DFT results

HSE06 gives Ca$_{3}$Hg$_{2}$Ga (P4/mmm) a D(E) averaged from about 0.2 eV below to about 0.2 eV above E$_{F}$ of 0.443 states/eV per atom.

HSE06 predicts that CrIr3 (Pm-3m) (+1.5% biaxial strain in the (110) plane) (remark: doubtful) has a D(E) averaged from about 0.2 eV below to about 0.2 eV above E$_{F}$ of 0.512 states/eV per atom, a near-E$_{F}$ spin polarization of 39.27 % and a largest on-site spin moment of 2.969 Bohr magnetons.

r2SCAN+rVV10 gives LaRhP (I4$_{1}$md) a D(E) averaged from about 0.2 eV below to about 0.2 eV above E$_{F}$ of 0.521 states/eV per atom.

r2SCAN+SOC predicts that YSc$_{2}$S$_{3}$ (P$\bar{3}$m1) has a D(E) averaged from about 0.2 eV below to about 0.2 eV above E$_{F}$ of 0.484 states/eV per atom.

LDA predicts that YC (Cmcm) (on the lattice of YB) has a D(E) averaged from about 0.2 eV below to about 0.2 eV above E$_{F}$ of 0.484 states/eV per atom and a mean magnitude of the group velocity on the Fermi surface of 4.440 10⁵ m/s.

PBEsol gives TiRh2 (Cmmm) (+1% biaxial strain in the (001) plane) a D(E) averaged from about 0.2 eV below to about 0.2 eV above E$_{F}$ of 0.696 states/eV per atom, a ΔE vs. the undeformed cell of 2.997 meV atom⁻¹ and an average in-plane stress (σ$_{xx}$ + σ$_{yy}$)/2 (tensile > 0) of 3.259 GPa.

HSE06 gives TaRh7 (Fm-3m) a D(E) averaged from about 0.2 eV below to about 0.2 eV above E$_{F}$ of 0.781 states/eV per atom, an arithmetic mean of the Voigt and Reuss shear moduli of 171.4 GPa, an isotropic Young's modulus in the Voigt–Reuss–Hill (VRH) scheme of 429.9 GPa, an elastic tensor component C$_{11}$ of 460.8 GPa, an elastic tensor component C$_{12}$ of 206.6 GPa and an elastic tensor component C$_{44}$ of 209.4 GPa.

vdW-DF3-opt1 predicts that B19 CdAu (with the lattice vectors of ZrAu) has a D(E) averaged from about 0.2 eV below to about 0.2 eV above E$_{F}$ of 0.306 states/eV per atom and a mean magnitude of the group velocity on the Fermi surface of 11.88 10⁵ m/s.

r²SCAN gives Nb$_{2}$Ni$_{3}$Co (R$\bar{3}$m) (under an applied pressure of 7.5 GPa) a D(E) averaged from about 0.2 eV below to about 0.2 eV above E$_{F}$ of 1.442 states/eV per atom.

WC predicts that Mg$_{2}$Si (magnesium silicide) (P4/nmm) has a D(E) averaged from about 0.2 eV below to about 0.2 eV above E$_{F}$ of 0.289 states/eV per atom.

r2SCAN+SOC predicts that Ti$_{2}$MoAu (Ama2) (remark: doubtful: the average over energy may be far from the value at the Fermi level itself, and can even change the other way) has a D(E) averaged from about 0.2 eV below to about 0.2 eV above E$_{F}$ of 0.707 states/eV per atom.

HSE06 gives Sc$_{4}$Au$_{3}$In (R$\bar{3}$m) ((10$\bar{1}$0) biaxial strain, ε = +1%) a D(E) averaged from about 0.2 eV below to about 0.2 eV above E$_{F}$ of 0.507 states/eV per atom, a ΔE vs. the undeformed cell of 1.967 meV atom⁻¹ and an average in-plane stress (σ$_{xx}$ + σ$_{yy}$)/2 (tensile > 0) of 1.573 GPa.

OFR2 predicts that MoCrN (P4/nmm) (on the lattice of NbCrN) has a D(E) averaged from about 0.2 eV below to about 0.2 eV above E$_{F}$ of 0.514 states/eV per atom.

PBEsol gives Ta (tantalum metal) (Im$\bar{3}$m) ((111) biaxial strain, ε = -1.5%) a D(E) averaged from about 0.2 eV below to about 0.2 eV above E$_{F}$ of 1.334 states/eV per atom, a mean magnitude of the group velocity on the Fermi surface of 6.039 10⁵ m/s, an orientationally averaged unscreened plasma frequency of 9.232 eV, a free-carrier plasma energy in the ab plane of 9.223 eV, an ω$_{p}$ ∥ c of 9.252 eV and an orientationally averaged ρλ figure of merit of 4.059 10⁻¹⁶ Ω m². Experiment gives unstrained Ta (Im-3m) a plasma energy of 7.2 eV (295 K, Drude fit) and a plasma energy of 6.2 eV.

PBEsol gives YbWF6 (Fm-3m, cubic) (remark: doubtful: the average over energy may be far from the value at the Fermi level itself, and can even change the other way) a D(E) averaged from about 0.2 eV below to about 0.2 eV above E$_{F}$ of 1.796 states/eV per atom.

OFR2 gives Ca2Rh3Al (R-3m) a D(E) averaged from about 0.2 eV below to about 0.2 eV above E$_{F}$ of 0.505 states/eV per atom.

HSE06 gives MoNiAu2 (P4mm) a D(E) averaged from about 0.2 eV below to about 0.2 eV above E$_{F}$ of 0.574 states/eV per atom and a mean magnitude of the group velocity on the Fermi surface of 4.819 10⁵ m/s.

r2SCAN+rVV10 predicts that LaPtCuGa (R3m) has a D(E) averaged from about 0.2 eV below to about 0.2 eV above E$_{F}$ of 0.540 states/eV per atom and a mean magnitude of the group velocity on the Fermi surface of 5.374 10⁵ m/s.

LDA (VWN) predicts that ZrAgZn (P-6m2) (remark: doubtful) has a D(E) averaged from about 0.2 eV below to about 0.2 eV above E$_{F}$ of 0.617 states/eV per atom.

PBEsol gives MnCo$_{2}$Zn$_{4}$ (R$\bar{3}$m) a D(E) averaged from about 0.2 eV below to about 0.2 eV above E$_{F}$ of 0.475 states/eV per atom, a near-E$_{F}$ spin polarization of 15.30 %, an arithmetic mean of the Voigt and Reuss shear moduli of 49.91 GPa, an isotropic Young's modulus in the Voigt–Reuss–Hill (VRH) scheme of 133.8 GPa, an elastic tensor component C$_{11}$ of 277.7 GPa and an elastic tensor component C$_{12}$ of 117.0 GPa.

MS2 predicts that Ir$_{2}$InGe (P4/mmm) has a D(E) averaged from about 0.2 eV below to about 0.2 eV above E$_{F}$ of 0.264 states/eV per atom and a mean magnitude of the group velocity on the Fermi surface of 7.679 10⁵ m/s.

PBEsol gives Z phase (TaCrN) ((001) biaxial strain, ε = -0.75%) a D(E) averaged from about 0.2 eV below to about 0.2 eV above E$_{F}$ of 0.341 states/eV per atom, a ΔE vs. the undeformed cell of 2.983 meV atom⁻¹ and an average in-plane stress (σ$_{xx}$ + σ$_{yy}$)/2 (tensile > 0) of -6.329 GPa.

LDA predicts that ZnAlBiS (R3m) has a D(E) averaged from about 0.2 eV below to about 0.2 eV above E$_{F}$ of 0.091 states/eV per atom.

TPSS gives BaCa$_{3}$Pd (Pm$\bar{3}$m) (remark: doubtful) a D(E) averaged from about 0.2 eV below to about 0.2 eV above E$_{F}$ of 0.914 states/eV per atom.

SCAN predicts that TiAl$_{2}$Si (Cmcm) (with the lattice vectors of ZrAl$_{2}$Si) has a D(E) averaged from about 0.2 eV below to about 0.2 eV above E$_{F}$ of 0.311 states/eV per atom.

r²SCAN predicts that Y$_{2}$Al$_{2}$Se (R$\bar{3}$m) (with the lattice vectors of Y$_{2}$Ga$_{2}$Se) has a D(E) averaged from about 0.2 eV below to about 0.2 eV above E$_{F}$ of 0.300 states/eV per atom, an orientationally averaged unscreened plasma frequency of 3.054 eV, a free-carrier plasma energy in the ab plane of 2.914 eV, an ω$_{p}$ ∥ c of 3.317 eV, an orientationally averaged ρλ figure of merit of 28.48 10⁻¹⁶ Ω m² and a ρ$_{0λ}$ within the basal plane of 30.86 10⁻¹⁶ Ω m².

PBEsol gives Ni$_{4}$Zn$_{3}$Al (I4/mmm) a D(E) averaged from about 0.2 eV below to about 0.2 eV above E$_{F}$ of 0.357 states/eV per atom.

PBEsol predicts that Al (I4/mmm) has a D(E) averaged from about 0.2 eV below to about 0.2 eV above E$_{F}$ of 0.432 states/eV per atom.

BLYP+SOC gives PtNi$_{5}$ (P4/mmm) a D(E) averaged from about 0.2 eV below to about 0.2 eV above E$_{F}$ of 1.641 states/eV per atom, a largest on-site spin moment of 0.640 Bohr magnetons and a largest orbital moment magnitude on any atom of 0.060 Bohr magnetons.

WC predicts that NiAs-type IrSb (+2.4% [1$\bar{1}$00] uniaxial strain) has a D(E) averaged from about 0.2 eV below to about 0.2 eV above E$_{F}$ of 0.496 states/eV per atom and a mean magnitude of the group velocity on the Fermi surface of 7.214 10⁵ m/s.

HSE06 gives Pt$_{3}$Ag (Cmmm) a D(E) averaged from about 0.2 eV below to about 0.2 eV above E$_{F}$ of 0.609 states/eV per atom and a mean magnitude of the group velocity on the Fermi surface of 6.208 10⁵ m/s.

PBEsol gives ZrPdNiGa (F-43m) a D(E) averaged from about 0.2 eV below to about 0.2 eV above E$_{F}$ of 0.729 states/eV per atom and a mean magnitude of the group velocity on the Fermi surface of 3.535 10⁵ m/s.